Simulation summary

thortveitite-type cadmium pyrovanadate by PET-OMat-S (machine-learned potential) -> volume per atom 15 A^3/atom [measured: Cd2V2O7 (P-1): volume = 12.79 Å³/atom (296 K, diffraction)]
Co$_{2}$CSe [#31], (100) surface, film thickness 8.3 Å by AM05 -> D(E) averaged from about 0.2 eV below to about 0.2 eV above E$_{F}$ 0.551 states/eV per atom
NbSSe [P-6m2], Mo substituting for Nb (next to 6 S), 1 in 8 by r2SCAN meta-GGA (remark: doubtful: it includes the strain energy of another functional's geometry) -> substitutional energy 0.8 eV
TiTa3Al2C2 [P3m1], neutral Al-on-Ta antisite (site 1 of 3), 32-atom cell by TPSS -> D(E) averaged from about 0.4 eV below to about 0.4 eV above E$_{F}$ 0.332 states/eV per atom
Sn$_{2}$PtS$_{4}$Se$_{2}$ [#156] by PBE+D3(BJ) -> lattice parameter a 3.697 Å, c-axis lattice parameter 16.52 Å
silver indium sulfide [#43], neutral In self-interstitial, biaxially strained by -1% in the (110) plane, cell of 32 atoms by DFT-LDA -> calculated maximum gap around the Fermi energy 0.437 eV, calculated HOMO-LUMO energy gap ΔE$_{HL}$ 0.000 eV [measured: undoped AgInS2 (chalcopyrite, I-42d): band gap = 1.9 eV (298 K, low-temperature form)]
Ga2AlSb3 [I-4m2], (100) surface, 8.8 Å film by r2SCAN meta-GGA -> EA 4.0 eV
rocksalt magnesium selenide [#225], (110) surface, film thickness 9.7 Å by DFT-LDA (remark: doubtful: it includes the strain energy of another functional's geometry) -> surface formation energy 0.9 J/m2